According to HSE06, intrinsic part, bands filled at 300 K, SbTeSe (space group C2/m) has a spin Hall conductivity σSH from the HSE06 hybrid functional of -4 ħ/e S/cm and a HSE06 spin Hall conductivity with spin polarization parallel to the spin current of 6 ħ/e S/cm.
According to DFT-HSE06, Li2Si2O5 (space group Ccc2) has an electronic contribution to the dielectric constant of 2.36, a lowest Γ-point optical vibrational wavenumber of 135 1/cm and a highest Γ-point phonon frequency including LO–TO splitting of 1271 1/cm.
At the DFT-r2SCAN level, Sc2Zr5O13 (space group P1) shows a G-modulus of 97 GPa and a Young's modulus (Y) of 252 GPa.
At the r2SCAN+rVV10 level, SnSe (space group R3m) shows a volume per atom of 27 Å³ per atom. In the lab, SnSe (Fm-3m) shows a volume of 27.27 Å³/atom (diffraction).
At the Meep, on r2SCAN level, Sr2CuGa (space group R3m) shows a wire grid polarizer contrast ratio at 365 nm of 7.7 dB and an optical transmission through the wire-grid polarizer (WGP) at 365 nm of 49 %.
According to DFT-PBEsol, the (110) surface of CoTi2O5 (space group Cmcm) has a surface energy γ of 0.8 J/m^2.
According to r2SCAN, with independent particles, Zr5Sn3B (space group P63/mcm) has an extinction coefficient κ of the film at a wavelength of 193 nm of 2.56 and a n (film, λ = 193 nm) of 1.81.
At the r2SCAN+U level, the (111) surface of K2NaMoF6 (space group Fm-3m) (remark: perhaps lowered by a distortion) shows a surface energy γ of 0.5 J/m^2.
At the DFT-r2SCAN level, CsNdCdTe3 (space group Cmcm) (remark: 4f moments left out) shows a net magnetization of 0.0 μB/atom.
According to DFT-r2SCAN, TiGeO4 (space group Cmmm) has a lattice thermal conductivity κa at 300 K from r2SCAN BTE calculations of 12.90 W m⁻¹ K⁻¹, a b-axis κl at T = 300 K obtained by solving the BTE with the r²SCAN functional of 16.59 W m⁻¹ K⁻¹, a phonon thermal conductivity along the c axis at 300 K from r2SCAN Boltzmann transport calculations of 27.57 W m⁻¹ K⁻¹, a phonon mean free path at 50% cumulative lattice thermal conductivity at 300 K (BTE, r2SCAN) of 23.3 nm, an average LTC at 300 K excluding isotope scattering, from r2SCAN Boltzmann transport calculations of 19.32 W m⁻¹ K⁻¹ and a four-phonon contribution to the total scattering rate of heat-carrying phonons at 300 K (BTE, r2SCAN) of 6.3 %.
At the r2SCAN+rVV10 level, MgCd2Se3 (space group Imm2) shows a mass density of 4.88 g cm⁻³, an energy relative to the most stable decomposition products of 8 meV atom⁻¹ and an E_coh of 3.06 eV per atom.
According to DFT-r2SCAN, HfTi5C3 (space group C2/m) has a width of the spectral range with hyperbolic behavior of 0.00 eV, a C* (CIE L*C*h) of 2, a L* of 71, a red–green coordinate a* of -2, a CIE b* of -1 and a smallest principal plasma frequency ħω_p of 3.00 eV.
According to Boltzmann equation in r2SCAN, Ga2Ge2O7 (space group C2/c) has a relative coherence contribution to the lattice thermal conductivity at 300 K (BTE, r2SCAN) of 6.03 %, a κL,max/κL,min at 300 K (r2SCAN, BTE) of 1.23, a κ_lat along the lowest-conductivity axis (T = 300 K, BTE, r²SCAN) of 6.91 W m⁻¹ K⁻¹, an average phonon broadening relative to mode frequency at 300 K from the BTE with the r2SCAN functional of 1.98 % and a r²SCAN-calculated mean κph at 300 K of 7.8 W m⁻¹ K⁻¹.
According to DFT-r2SCAN, ScNi2Si2 (space group I4/mmm) has a net magnetization of 0.0 μB/atom.
At the DFT-r2SCAN level, CaHfPt2 (space group Fm-3m) shows a volume per atom of 19 Å³ per atom.
According to DFT-r2SCAN, Sr2La2Cr3SbO12 (space group C2/m) has a calculated bandgap energy of 2.0 eV.